Calculated properties

1. Pd1 Ta6 W1 (space group I4/mmm): SevenNet-0 (machine-learned potential) ΔH_f -0.1 eV per atom
2. C4 Co1 Fe1 Mn2 (space group I-4), under uniaxial strain of -3.6% in the [001] direction: SOGGA computed energy gap 0.0 eV
3. Mg2 O3 V1 (space group Immm), under uniaxial strain of +2% in the [010] direction: HSE06 maximum local spin moment 2.587 Bohr magnetons, energy difference ΔE with respect to the unstrained lattice 3.372 meV per atom, longitudinal stress in uniaxial tension (+) or compression (−) 5.678 GPa
4. Ge1 Si2 Sn3 (space group C222_1): r2SCAN ΔH_f 0.1 eV per atom
5. Ca2LaPt2PdPb3 (space group Amm2): PBEsol computed energy gap 0.0 eV
6. CaLaY2Te4 (space group P2/m), +1.6% uniaxial strain along [001]: LDA density of states N(E) averaged over approximately E_F ± 0.2 eV 0.548 states/eV per atom
7. Cs1 Ge1 I6 Sb1 (space group P312): MACE-MPA-0 (machine-learned potential) atomic volume 53 A^3/atom
8. tantalum disulphide (space group Fmm2), Fmm2 symmetry before geometry optimization: optB88-vdW density of states N(E) averaged over approximately E_F ± 0.4 eV 0.642 states/eV per atom
9. Co2 Pt7 (space group P-31m): PET-OMat-S (machine-learned potential) minimum optical phonon frequency ω_min at the Γ point (imaginary modes negative) 63.95 1/cm
10. Co3 Fe1 Sc2 (space group P6_3/mmc): r2SCAN (remark: doubtful) VRH shear modulus G 36.30 GPa, Hill-averaged Young's modulus 100.0 GPa, elastic stiffness coefficient c11 185.5 GPa, elastic stiffness coefficient c12 137.4 GPa, elastic stiffness coefficient c13 84.23 GPa, elastic stiffness coefficient c33 241.0 GPa
11. Fe4 Ni2 Pd1 Pt1 (space group Cmmm), at p = 10 GPa: HSE03 net magnetization 1.8 μB/atom
12. Ag2 As2 Ca1 Li2 (space group R-3m), under uniaxial strain of +1.5% in the [0001] direction: PBEsol computed energy gap 0.0 eV
13. Co1 F4 Rb2 (space group I4/mmm): PBEsol atomic volume 16 A^3/atom
14. Ag3AsSSe3 (space group Cm): PET-OMat-S (machine-learned potential) atomic volume 26 A^3/atom
15. 1T-SnSe2 (space group P-3m1), +0.75% biaxial strain in the (10-10) plane: r²SCAN+rVV10 atomic volume 27 A^3/atom; vs experiment: unstrained SnSe2 (P-3m1): volume 25.73 Å³/atom (diffraction)
16. Cu1 Mn3 Pt4 (space group P4/mmm): PBEsol (remark: not the ground state) net magnetization 1.5 μB/atom